As measured, Mg2As2O7 (C2/m) has a highest zone-centre phonon of 1006 cm⁻¹ (powder, highest infrared absorption maximum). Within DFT-PBEsol, thortveitite-type Mg2As2O7 in C2/m (remark: without LO-TO splitting) is found to have a maximum zone-center phonon frequency (no LO-TO splitting) of 972 cm⁻¹.

PbSi₅C₅Sn in P3m1, No. 156 (under 4 GPa pressure) was studied in DFT (LDA) (remark: doubtful), where its mean density of states in a window of roughly ±0.4 eV centred on EF equals 0.122 states/eV per atom.

Within DFT-PBEsol, ordered Ge₁.₅Si₁.₅N₄ in R3̄m, No. 166 (+3.6% [11̄00] uniaxial strain) is found to have a volume per atom of 9 Å³ per atom.

Within PBE+D3(BJ), In₃SbS₂Se₄ in Cm, No. 8 (+1.5% [100] uniaxial strain) is found to have a mh* (harmonic average over directions) of 0.587 m_0, an energy difference ΔE with respect to the unstrained lattice of 0.868 meV atom⁻¹ and a uniaxial normal stress (compression negative) of 0.733 GPa.